Calculated properties

Compound; Symmetry; Case; Theory; Remark; Result; measured
ordered In0.5Al0.25Ga0.25Te; P3m1, No. 156; -; vdW-DF-C09; -; volume 33 Å³ per atom; -
Sc2MgO4; Fd-3m; neutral O vacancy, 28-atom cell; HSE06; -; "calculated widest gap near the Fermi level 3.223 eV; calculated gap between filled and empty levels 2.145 eV"; -
BN; -; two-dimensional (2D) nanosheet; PBE+D3; -; calculated band gap 4.7 eV; -
Li2GaPTe; P4/mmm; (110) surface, 10.1 Å film; r²SCAN+D3(BJ); -; calculated band gap 0.0 eV; -
FeGeSi; Ima2; (010) surface, 11.4 Å film; PBEsol; -; "mean distance to the nearest neighbour 2.370 Å; distance between the film's outermost nuclei 10.42 Å; shortest distance between two atoms 2.277 Å"; -
H2P2ZrO6; P-3m1; -; LDA; -; volume 12 Å³ per atom; volume = 12.89 Å³/atom (diffraction)
LuBa2Cu3O6; P4/mmm; -; r2SCAN; doubtful; density of states within about 0.4 eV of the Fermi level 0.329 states/eV per atom; -
CsRbSiBrI5 (010); Imm2, No. 44; d_slab = 7.9 Å; HSE06@PBE; -; ionization potential 6.2 eV; -
ZrO2; -; film with its surfaces parallel to the (010) planes, with a thickness of about 8 Å; PBE; -; "lattice constant a 5.175 Å; lattice constant b 5.361 Å; mean distance to the nearest neighbour 2.029 Å; height between the outermost atoms 6.868 Å"; -
Ge7C; P-43m, No. 215; neutral Cu at an interstitial site, 32-site supercell; r2SCAN; doubtful; density of states within about 0.4 eV of the Fermi level 0.153 states/eV per atom; -
ordered InP0.5As0.5; P-4m2, No. 115; neutral In-on-As antisite, 32 atoms per supercell, pure elements as reference; SevenNet-0 (machine-learned potential); -; formation energy 1.5 eV; -
RuIrPtNiAl4; Pmmm, No. 47; substitutional Zn impurity at the Pt site, 1 of 4 replaced; MACE-MPA-0 (machine-learned potential); -; substitution energy 1.9 eV; -
Mg2Ti3SnO10; Cm, No. 8; -; rigid-ion Morse (force field); -; "transverse speed of sound in a polycrystal 4.261 km/s; elastic Debye temperature 619.5 K"; -
chalcopyrite CuGaSe2; I-42d; -; HSE06; -; calculated smallest direct gap 1.308 eV; band gap = 1.7 eV (chalcopyrite)
zinc-blende ZnSe (110); F-43m, No. 216; d_slab = 14.2 Å; PBE; -; surface energy 0.3 J/m²; surface energy = 0.6 J/m² ((110) face, fracture energy, fracture experiments)
WP; I41md; (110) surface, 3.4 Å film; PBEsol; -; "mean distance to the nearest neighbour 2.383 Å; distance between the film's outermost nuclei 2.799 Å; shortest distance between two atoms 2.373 Å"; -